First-principles data

PET-OMat-S (machine-learned potential) run on α-quartz SiO2 (P3121), -1.5% biaxial strain in the (0001) plane, other dimensions held (remark: without LO-TO splitting) finished: highest Γ-point phonon frequency = 1133 cm^-1 [observed: unstrained SiO2 (P3221): highest zone-centre phonon = 1157 cm⁻¹ (1.5 K, infrared reflectivity fit)]
AM05 run on NiCuZn2 (#47) (remark: without LO-TO splitting) finished: highest Γ-point phonon frequency = 252 cm^-1
DFT (PBE) run on LuNbO4 (P-4m2) (remark: without LO-TO splitting) finished: highest Γ-point phonon frequency = 622 cm^-1
MACE-MPA-0+D3(BJ) (machine-learned potential) run on Au2HgSiTe4 (#121) (remark: without LO-TO splitting) finished: highest Γ-point phonon frequency = 295 cm^-1
r²SCAN+SOC run on TiO2 (#137) (remark: without LO-TO splitting) finished: highest Γ-point phonon frequency = 671 cm^-1 [observed: TiO2 (rutile, P42/mnm): highest zone-centre phonon = 826 cm⁻¹ (Raman-active B2g mode)]
PET-MAD-S 1.6 (machine-learned potential) run on ZnCl2, freestanding sheet, under an in-plane biaxial strain of +2% (remark: without LO-TO splitting) finished: highest Γ-point phonon frequency = 256 cm^-1
DFT (PBE) run on rock-salt HfN (Fm-3m) (remark: without LO-TO splitting) finished: highest Γ-point phonon frequency = 486 cm^-1
SevenNet-l3i5 (machine-learned potential) run on ordered Hg0.5Zn0.5Se (#156), external pressure of 1 GPa (remark: without LO-TO splitting) finished: highest Γ-point phonon frequency = 194 cm^-1
PET-OMAD-S (machine-learned potential) run on sinoite (Si2N2O), external pressure of 8 GPa (remark: without LO-TO splitting) finished: highest Γ-point phonon frequency = 1060 cm^-1
DFT-LDA run on wurtzite SiGe (P63mc) (remark: without LO-TO splitting) finished: highest Γ-point phonon frequency = 413 cm^-1 [observed: Si0.5Ge0.5 (diamond-type random alloy, Fd-3m): highest zone-centre phonon = 490 cm⁻¹ (film, 300 K, Raman scattering)]
DFT-LDA run on BiSbSe2Te (R3m) (remark: without LO-TO splitting) finished: highest Γ-point phonon frequency = 181 cm^-1 [observed: highest zone-centre phonon = 186.6 cm⁻¹ (5 K, polarised Raman scattering)]
MACE-MPA-0 (machine-learned potential) run on pyrite-type FeTe2 (remark: without LO-TO splitting) finished: highest Γ-point phonon frequency = 238 cm^-1
PET-MAD-S 1.6 (machine-learned potential) run on Al3PAsSb (#156), external pressure of 8 GPa (remark: without LO-TO splitting) finished: highest Γ-point phonon frequency = 466 cm^-1
r2SCAN meta-GGA run on hexagonal La2O3 (P-3m1), +3% biaxial strain in the (0001) plane, other dimensions held (remark: without LO-TO splitting) finished: highest Γ-point phonon frequency = 424 cm^-1 [observed: unstrained La2O3 (P-3m1): highest zone-centre phonon = 408 cm⁻¹ (single crystal, Raman spectroscopy)]
SevenNet-l3i5 (machine-learned potential) run on Pt2Al (P63/mmc) (remark: without LO-TO splitting) finished: highest Γ-point phonon frequency = 327 cm^-1
MACE-MPA-0 (machine-learned potential) run on Cr6CoCu (#187) (remark: without LO-TO splitting) finished: highest Γ-point phonon frequency = 223 cm^-1
PET-OMat-S (machine-learned potential) run on RuNiSi2 (Pmc21) (remark: without LO-TO splitting) finished: highest Γ-point phonon frequency = 432 cm^-1
DFT-LDA run on MoSSe (#187) (remark: without LO-TO splitting) finished: highest Γ-point phonon frequency = 461 cm^-1 [observed: MoSSe (Janus 2H-type monolayer, P3m1): highest zone-centre phonon = 441 cm⁻¹ (monolayer, 298 K, Raman)]
DFT-LDA run on ordered Ge0.375Si0.625 (#38) (remark: without LO-TO splitting) finished: highest Γ-point phonon frequency = 489 cm^-1
revPBE+D3(BJ) run on hexagonal close-packed Ag, -3% equibiaxial strain in (0001) (remark: without LO-TO splitting) finished: highest Γ-point phonon frequency = 196 cm^-1
DFT (PBEsol) run on cubic ScN (remark: without LO-TO splitting) finished: highest Γ-point phonon frequency = 304 cm^-1 [observed: ScN (Fm-3m): highest zone-centre phonon = 340.7 cm⁻¹ (film, spectroscopic ellipsometry)]
SevenNet-0 (machine-learned potential) run on ordered WGe0.5Si1.5 (#65), uniaxial strain ∥ [100]: -2% (remark: without LO-TO splitting) finished: highest Γ-point phonon frequency = 346 cm^-1
r2SCAN meta-GGA run on HfSiC2 (P63mc), +1% biaxial strain in the (10-10) plane (remark: without LO-TO splitting) finished: highest Γ-point phonon frequency = 842 cm^-1
SevenNet-l3i5 (machine-learned potential) run on Sr2HfTiO6 (Pmm2) (remark: without LO-TO splitting) finished: highest Γ-point phonon frequency = 741 cm^-1
DFT (PBE) run on ordered AlSb0.25As0.75 (#215), +0.75% equibiaxial strain in (001) (remark: without LO-TO splitting) finished: highest Γ-point phonon frequency = 373 cm^-1
PET-OMat-S (machine-learned potential) run on TaSiC2 (P-4m2) (remark: without LO-TO splitting) finished: highest Γ-point phonon frequency = 711 cm^-1
r2SCAN meta-GGA run on HfCu2Al (#99) (remark: without LO-TO splitting) finished: highest Γ-point phonon frequency = 296 cm^-1
SevenNet-l3i5 (machine-learned potential) run on MnTe (Fm-3m) (remark: not the ground state; without LO-TO splitting) finished: highest Γ-point phonon frequency = 131 cm^-1 [observed: MnTe (F-43m): highest zone-centre phonon = 190 cm⁻¹ (film, 17 K, Raman scattering)]
rev-vdW-DF2 run on PtPdSi (#216), uniaxial strain ∥ [001]: -1.5% (remark: without LO-TO splitting) finished: highest Γ-point phonon frequency = 323 cm^-1
DFT (PBE) run on L12 Pd3Au, +1% equibiaxial strain in (110) (remark: without LO-TO splitting) finished: highest Γ-point phonon frequency = 188 cm^-1
PET-OMAD-S (machine-learned potential) run on In3Al2P4Sb (#8) (remark: without LO-TO splitting) finished: highest Γ-point phonon frequency = 417 cm^-1
MACE-MPA-0 (machine-learned potential) run on CrReS6 (#83) (remark: without LO-TO splitting) finished: highest Γ-point phonon frequency = 375 cm^-1